Simulation summary

Within DFT (PBEsol), BiTlTe2 [I4/mcm] (remark: doubtful: the cell is unstable against strain in DFT) is found to have an elastic constant C11 of 38.04 GPa, an elastic constant C12 of 12.91 GPa, an elastic constant C13 of 16.23 GPa, an elastic constant C33 of 52.84 GPa and an elastic constant C44 of -16.05 GPa.

Within rev-vdW-DF2, PdSSe [#14] is found to have a formation energy of -0.30 eV/atom.

Within r2SCAN meta-GGA, L12 LaPb$_{3}$ is found to have a density of states within about 0.2 eV of the Fermi level of 0.643 states/eV per atom.

A two-dimensional structure of O$_{6}$SSn$_{3}$ (on the lattice of Pb3SO6) was studied in DFT-LDA, where its hole mass (harmonic mean over directions) equals 1.085 m_e.

Cu$_{6}$Sn$_{5}$ [#15] (+2% biaxial strain in the (001) plane) was studied in DFT (PBEsol), where its longest distance from Sn to its first shell of neighbours equals 2.858 Å and its strain normal to the (001) plane equals -1.792 %.

Within PET-OMAD-S (machine-learned potential), Al$_{2}$AsGa$_{2}$P$_{3}$ [#6] (+3.6% biaxial strain in the (100) plane) is found to have an energy relative to the unstrained cell of 26.94 meV/atom and a mean in-plane stress, positive in tension of 5.436 GPa.

L12 Co$_{3}$Ta was studied in r2SCAN+rVV10, where its density of states within about 0.2 eV of the Fermi level equals 0.698 states/eV per atom and its mean Fermi velocity equals 3.008 10⁵ m/s.

Within PBE0@PBE, LiOSeY [#156] (on the lattice of YLiOTe) is found to have a calculated band gap of 2.74 eV.

Within DFT (PBEsol), MoO$_{9}$W$_{2}$ [#164] (+1.6% uniaxial strain along [0001], other dimensions held) is found to have an energy relative to the unstrained cell of 3.219 meV/atom and a uniaxial stress, positive in tension of 5.136 GPa.

Within DFT (PBEsol), manganese [#229] is found to have a largest spin moment on one atom of 0.704 μB. As measured, Mn (γ) has an ordered moment of 2.3 μB (for Mn, antiferromagnetic state).

Within DFT (PBEsol), Al$_{2}$K$_{2}$O$_{7}$Sb$_{2}$ [#164] is found to have a lattice constant a of 5.656 Å, a lattice constant c of 8.070 Å, a density of 3.622 g/cm³, a mean distance to the nearest neighbour of 1.962 Å, a shortest distance from K to its first shell of neighbours of 2.891 Å and a longest distance from K to its first shell of neighbours of 2.981 Å. Measurements on it find a = 5.633, c = 8.045 Å (293 K, diffraction).

Within DFT (PBEsol), hafnium oxide [#137] is found to have a lattice constant a of 3.565 Å, a lattice constant c of 5.144 Å, a density of 10.69 g/cm³, a mean distance to the nearest neighbour of 2.067 Å, a shortest distance from Hf to its first shell of neighbours of 2.067 Å and a longest distance from Hf to its first shell of neighbours of 2.346 Å. As measured, HfO2 (phase not stated) has a density of 10.2 g/cm³.

rock salt scandium bismuthide (+0.5% uniaxial strain along [111]) was studied in r2SCAN meta-GGA, where its volume equals 27.2 Å³/atom.

Within rev-vdW-DF2, SnGeBi2Te5 [R3m] is found to have a volume of 33.1 Å³/atom.

Within r2SCAN meta-GGA, tungsten diarsenide [#12] (-2.4% biaxial strain in the (010) plane, other dimensions held) is found to have a density of states within about 0.2 eV of the Fermi level of 0.359 states/eV per atom.

Within DFT (PBEsol), AgAl [#187] is found to have a lattice constant a of 2.937 Å, a lattice constant c of 4.337 Å, a density of 6.912 g/cm³ and a mean distance to the nearest neighbour of 2.753 Å.